- monoclinic Sr₂Nb₂O₇ (C2/m): TPSS theoretical VBM–CBM gap 4.26 eV; vs lab value: Sr2Nb2O7 (layered perovskite, Cmc21): band gap 3.9 eV
- scheelite-type CaMoO₄: DFT-LDA volume 12.3 Å3/atom; vs lab value: volume 12.98 Å³/atom (diffraction)
- tetragonal TiCoAl (I4mm), under uniaxial strain of -1.5% in the [001] direction, other dimensions fixed: GGA-PBEsol bulk resistivity at room temperature 39.6 μΩ-cm
- rhombohedral Al₇P₂As₃Sb₂ (R3m): HISS theoretical direct gap Eg,dir 1.757 eV, direction-averaged hole mass mh (harmonic mean) 0.293 m₀
- A15 V₃Pd (Pm-3n): rev-vdW-DF2 DOS within ~0.2 eV of EF 1.640 states/eV per atom
- triclinic Ti₄Ta₄CrMo (P-1), (001) biaxial strain, ε = -3.6%: PET-MAD-S 1.6 (machine-learned potential) E(ε) − E(0) 30.22 meV/atom, mean in-plane stress σ∥ (positive = tensile) -8.364 GPa
- tetragonal LaAu₄ (I4/mmm): mBEEF volume 21.2 Å3/atom
- NaLiCdO2 (C2/m), +0.75% biaxial strain in the (001) plane: GGA-PBEsol theoretical VBM–CBM gap 1.05 eV
- AgHg2GaSe4 (I-42m): DFT-LDA elastic stiffness coefficient c44 24.48 GPa, ν (Hill average) 0.371, longitudinal sound velocity vl (polycrystalline) 3.433 km/s, polycrystalline shear wave velocity 1.553 km/s, Debye temperature (elastic) 176.2 K
- Sr2N2F (C2/c): r²SCAN theoretical density 4.139 g/cc, mean nearest-neighbour (NN) spacing 2.003 Å, cell length a 13.46 Å, unit-cell edge length b 4.251 Å, unit cell dimension c 6.549 Å, lattice angle β of the conventional cell 107.9 deg
- tetragonal Mo₂CuRh (P4/mmm), with the lattice vectors of Mo₂IrRh: r²SCAN (ρλ)_ab 7.351 10⁻¹⁶ Ω m², c-axis resistivity–mean free path product 7.638 10⁻¹⁶ Ω m²
- monoclinic AgIn₂NiBiSb (C2): r²SCAN E_form 0.11 eV per atom
- tetragonal TaRu₃ (I4/mmm): HSE volume 14.3 Å3/atom
- CuSbSn (F-43m): PET-OMAD-S (machine-learned potential) longitudinal sound velocity vl (polycrystalline) 3.334 km/s, polycrystalline shear wave velocity 1.042 km/s, Debye temperature (elastic) 125.2 K
- monoclinic GaAlSSe₂ (Cc), (001) biaxial strain, ε = -3%: HSE cell length a 6.425 Å, unit-cell edge length b 11.34 Å, unit cell dimension c 6.702 Å, theoretical density 4.101 g/cc, mean nearest-neighbour (NN) spacing 2.276 Å, smallest first-neighbour distance of aluminum 2.181 Å
- monoclinic LaLuSi₂O₇ (C2): HSE theoretical VBM–CBM gap 6.41 eV